Simulation summary

MS-PBEl run on chalcostibite copper antimony disulfide (space group Pnma), under uniaxial strain of +2.4% in the [100] direction finished: calculated energy band gap = 0.88 eV [measured: CuSbS2 (Pnma): band gap 1.5 eV (direct, p-type)]
HISS run on hexagonal molybdenum phosphide, under biaxial strain of +2% in the (11-20) plane finished: calculated energy band gap = 0.00 eV [measured: unstrained MoP (P-6m2): band gap 0 eV (a metal, no gap)]